Simulation summary

Task: estimate the PBE+D3(BJ) result for a sheet of W2SSe3 [C2/m] (2 layers).
Answer: ionization potential (IP) 5.2 eV

Q: What does PBEsol give for the (100) SnGeO4 surface [#31] (4.6 Å slab)?
A: The ionization potential (IP) is 6.8 eV.

Q: What does PBE+D3(BJ)+U give for the (110) surface of ZnO [F-43m] (9.8 Å film)?
A: The ionization potential (IP) is 6.3 eV.
When ZnO (P63mc) is measured, the ionisation energy is 7.3 eV (n-type, photoelectric emission).

Task: estimate the r²SCAN+D3(BJ) result for a two-dimensional structure of diantimony triselenide (Sb2Se3) [#62] (number of layers: 3).
Answer: ionization potential (IP) 5.1 eV
In experiments on Sb2Se3 (orthorhombic, Pbnm setting, Pnma), the ionisation energy is 5.13 eV ((100) face, XPS valence band edge and secondary electron cut-off).

Task: estimate the PBE+D3(BJ) result for a sheet of HfSSe [P3m1] (3 layers) (remark: doubtful).
Answer: ionization potential (IP) 5.7 eV

Task: estimate the LDA result for the (010) surface of TiSiO4 [Cmmm] (12.5 Å film).
Answer: ionization potential (IP) 7.9 eV

Task: estimate the PW91 result for a thin (0001)-oriented layer of lithium metaniobate (LiNbO3) (approx. thickness 9 Å, K instead of the outermost Li).
Answer: ionization potential (IP) 2.8 eV

Task: estimate the HSE06 result for the (11-20) HgZnSSe surface [#156] (6.0 Å slab).
Answer: ionization potential (IP) 6.3 eV

Q: What does optB88-vdW give for a two-dimensional structure of BiSbSeTe2 [#10] (number of layers: 2)?
A: The ionization potential (IP) is 5.2 eV.